First-principles data

Crystal; Space group; Case; Method; Remark; Result; lab value
Pb4S2SeTe; R3m; As substituting for Se, 1 in 4; DFT-r2SCAN; -; substitution energy E_sub 1.71 eV; -
cubic K2ReCl6; -; -; DFT-PBE; not the ground state; heat of formation -1.33 eV/atom; formation enthalpy = -1333 kJ/mol (solution thermochemistry)
Mg4S3Te; Pm, monoclinic; Br substitutional on Te (site 2 of 2), sublattice concentration 1/4; DFT-r2SCAN; -; "net spin magnetization integrated over the cell 1 Bohr magnetons; maximum local spin moment 0.065 Bohr magnetons"; -
Ca2TiMnO6; P4/mmm, tetragonal; -; DFT-PBEsol; -; heat of formation -2.80 eV/atom; -
W2S3Se; Cm, monoclinic; -; HSE06@PBE; -; theoretical band gap Eg 1.30 eV; -
(010)-oriented B4N3P surface; Cm, monoclinic; 4.1 Å thin film; MS2; -; electron affinity (EA) 4.30 eV; -
HfZrN; Pmn21, orthorhombic; neutral Hf vacancy, simulation box of 24 atoms; DFT-PBEsol; -; density of states N(E) averaged over approximately EF ± 0.4 eV 0.576 states/eV per atom; -
WMo6; C2/m, monoclinic; -; EAM (force field); -; "polycrystalline shear modulus in the Voigt-Reuss-Hill approximation 129.2 GPa; Young's modulus (Voigt–Reuss–Hill average) 335.4 GPa; isotropic Poisson ratio (VRH) 0.298; polycrystalline longitudinal sound velocity 6.257 km/s; shear sound speed (polycrystalline) 3.355 km/s; Debye temperature from elastic constants 445.5 K"; -
hR3-CaSi2; -; Ni substitutional on Si, -1.2% biaxial strain in the (0001) plane, 1/32 doping; DFT-r2SCAN; -; density of states N(E) averaged over approximately EF ± 0.4 eV 0.221 states/eV per atom; -
(11-20)-oriented GeSiC surface; P3m1, trigonal; 9.9 Å thin film; DFT-PBEsol; -; "⟨dNN⟩ 1.972 Å; separation of the film's two opposite outermost atomic planes 10.16 Å; minimum interatomic distance 1.815 Å"; -
rock-salt CaSe; Fm-3m; -; PET-MAD-S 1.6 (machine-learned potential); -; mean atomic volume 26.2 A^3/atom; -
Hf2GeSiO8; C2/m; -; DFT-PBE; -; mean atomic volume 10.8 A^3/atom; -
PbSbAsO6; P312; -; DFT-PBE; -; mean atomic volume 14.2 A^3/atom; -
AlGa3As3Sb; Pmm2, orthorhombic; -; DFT-r2SCAN; -; mean atomic volume 24.2 A^3/atom; -
Ta3Nb5N8; Pm, monoclinic; Bi substitutional on Nb (site 1 of 5), sublattice concentration 1/10; DFT-r2SCAN; -; density of states N(E) averaged over approximately EF ± 0.4 eV 0.203 states/eV per atom; -
(010)-oriented FeNiB2 surface; P21/m, monoclinic; 7.5 Å thin film; DFT-PBE; doubtful; E_vac − E_VBM 5.30 eV; -
(100)-oriented In3P2As surface; Imm2, orthorhombic; 6.3 Å thin film; DFT-PBEsol; -; surface energy per unit area 0.68 J/m2; -
rock-salt AgCl; Fm-3m; (001) surface, 16.3 Å film; DFT-r2SCAN; -; "⟨dNN⟩ 2.749 Å; separation of the film's two opposite outermost atomic planes 14.03 Å; minimum interatomic distance 2.714 Å"; -
(11-20)-oriented Cs2O surface; R-3m, rhombohedral; 10.6 Å thin film; DFT-r2SCAN; -; electron affinity (EA) 1.22 eV; Cs2O (R-3m): electron affinity = 0.6 eV (approximate)
Au2InGa2; P63/mmc, hexagonal; -; DFT-r2SCAN; -; density of states N(E) averaged over approximately EF ± 0.4 eV 0.324 states/eV per atom; -
NaTl; Pm-3m, cubic; -; PBE+D3(BJ); -; theoretical band gap Eg 0.00 eV; -
In2Al2N3P; Cm; S substituting for N (next to 2 Al), 1 in 12; DFT-r2SCAN; -; substitution energy E_sub 0.28 eV; -
Mg3B2S6; Pnnm, orthorhombic; -; PET-MAD-S 1.6 (machine-learned potential); -; heat of formation -1.14 eV/atom; -
HfZr2Ni3Sn3; Imm2, orthorhombic; -; SevenNet-0 (machine-learned potential); -; heat of formation -0.65 eV/atom; -
VSi3C4; P3m1; neutral C vacancy (site 2 of 4), 32-atom cell; DFT-PBE; -; "mean outward NN displacement Δr around the defect -0.090 Å; maximum atomic displacement in the host lattice 0.317 Å"; -
(010)-oriented InI surface; Cmcm, orthorhombic; 12.5 Å thin film; DFT-PBEsol; -; "⟨dNN⟩ 3.191 Å; separation of the film's two opposite outermost atomic planes 9.876 Å; minimum interatomic distance 3.168 Å"; -
NiAl2In; P2/m, monoclinic; -; DFT-PBE; -; "density of states N(E) averaged over approximately EF ± 0.4 eV 0.358 states/eV per atom; E_mix (ref. NiAl3 and NiIn3, both R-3m) 141.6 meV/atom"; -
(11-20)-oriented AlBN2 surface; P3m1, trigonal; 10.0 Å thin film; WC; -; E_vac − E_VBM 5.09 eV; -
(11-20)-oriented B2CS surface; R3m, rhombohedral; 8.7 Å thin film; PET-OMAD-S (machine-learned potential); -; surface energy per unit area 1.19 J/m2; -
Li4NaF5; I4/mmm, tetragonal; Cd substitutional on Li (site 1 of 2), sublattice concentration 1/20; DFT-PBEsol; -; "net spin magnetization integrated over the cell 1 Bohr magnetons; maximum local spin moment 0.135 Bohr magnetons"; -
TaTi2NbO8; Pmmm, orthorhombic; -; MACE-MPA-0 (machine-learned potential); -; heat of formation -2.96 eV/atom; -
(110)-oriented β-SiC surface; -; 6.2-Å-thick slab passivated with hydrogen; DFT-PBEsol; -; electron affinity (EA) 2.82 eV; -